crystal & space group & system & functional & remark & result & observed \\
\hline
BN & P$\bar{6}$m2 & neutral $\mathrm{V_{B}}$ (site 2 of 2), 36-atom host supercell & optB88-vdW & doubtful: the moment doesn't fit the electron count, so bands are partly filled on this k-mesh & calculated maximum gap around the Fermi energy 3.728 eV; calculated E$_{LUMO}$ − E$_{HOMO}$ 0.000 eV & undoped BN (P-6m2): optical gap = 6.04 eV (deep-UV cryogenic micro-photoluminescence of the exciton) \\
SnSi$_5$ & P3m1 & $\mathrm{Ga_{Si}}$ (site 1 of 5), substituted fraction x = 1/20 & GGA-PBE & - & a-axis length 3.992 Å; c 9.916 Å; mean distance between the dopant and its 4 nearest neighbours 2.477 Å; ΔV$_{atom}$/V$_{atom}$ 0.285 % & - \\
Na$_3$Li$_3$CdBr$_8$ & C2/m & - & GGA-PBEsol & - & K$_0$ 21 GPa & - \\
ScInSe$_3$ & P3m1 & isolated sheet, 1L nanosheet & optB88-vdW & doubtful: it includes the strain energy of another functional's geometry & heat of formation -1.08 eV/atom & - \\
Co$_2$Ni (0001) & P$\bar{3}$m1 & 6.0 Å thick film & GGA-PBEsol & - & avg. NN distance r$_{NN}$ 2.433 Å; slab thickness d between the centres of the outermost atoms 3.964 Å; separation of the closest pair of atoms 2.433 Å & - \\
HfZrSi2O8 & I-4m2 & - & TPSS & doubtful: it includes the strain energy of another functional's geometry & heat of formation -3.25 eV/atom & - \\
Ba$_2$ZrSnO$_6$ & Fm$\bar{3}$m & neutral $\mathrm{V_{Sn}}$, 40-atom supercell, elemental reference states & r²SCAN & - & E$_{form}$ 12.01 eV & - \\
Al$_3$In & Pm$\bar{3}$m & - & LDA & - & heat of formation 0.13 eV/atom & - \\
Na$_2$HgSI & P4/mmm & - & r²SCAN & - & atomic volume 30.4 A^3/atom & - \\
Mg$_3$NF$_3$ & Pm$\bar{3}$m & neutral $\mathrm{V_{F}}$, 28-atom host supercell & GGA-PBEsol & - & average outward movement of the atoms coordinating the defect site 0.010 Å; displacement d$_{max}$ of the most displaced host atom 0.027 Å & - \\
WMoSi$_4$ (100) & C2/m & 8.1 Å thick film & MACE-MPA-0 (machine-learned potential) & - & surface energy γ 2.28 J m-2 & - \\
LiAlO$_2$ (001) & P4$_1$2$_1$2 & 9.4 Å thick film & GGA-PBEsol & - & CBM depth below vacuum 2.53 eV & - \\
orthorhombic NaO$_4$Cl (001) & Cmcm & 14.2 Å thick film & GGA-PBEsol & - & ionization potential (IP) 7.62 eV & - \\
SnPb2Se2Te & Immm & (100) surface, 4.3 Å film & r²SCAN & - & ionization potential (IP) 4.15 eV & - \\
HfSeTe & P3m1 & sheet, 2 layers & vdW-DF-C09 & doubtful & WF 4.96 eV & - \\
TiIrO$_4$ (010) & Cmmm & 6.5 Å thick film & GGA-PBE & - & WF 6.02 eV & - \\